Simulation summary

| formula | space group | system | theory | remark | average volume per atom [Å³ per atom] | experiment |
|---|---|---|---|---|---|---|
| orthorhombic Ta₃WMo₂ | Amm2, no. 38 | -1.5% uniaxial deformation along [010] | DFT-PBEsol | - | 16 | - |
| tetragonal LaLiOS | P4/nmm, no. 129 | - | DFT-PBEsol | - | 17 | - |
| hexagonal TaRuN₂ | P6₃/mmc, no. 194 | - | DFT-PBEsol | - | 10 | - |
| rhombohedral ordered RuGe₀.₂₅Si₀.₇₅ | R3, no. 146 | - | DFT-PBEsol | - | 13 | - |
| hexagonal ordered Pt₂Ge₀.₅Si₀.₅ | P-6m2, no. 187 | P = 6 GPa | MACE-MPA-0 (machine-learned potential) | doubtful: it relaxed to a cell whose proportions differ from the given one's by over 8% | 15 | - |
| TiSi | Cmmm | - | DFT (LDA) | - | 14 | - |
| tetragonal ordered AlP₀.₈As₀.₂ | I-4, no. 82 | - | DFT-PBEsol | - | 21 | - |
| gray selenium (Se) | - | (0001) in-plane biaxial strain of -1% | DFT (LDA) | - | 23 | unstrained Se (P3121): volume = 27.26 Å³/atom (diffraction) |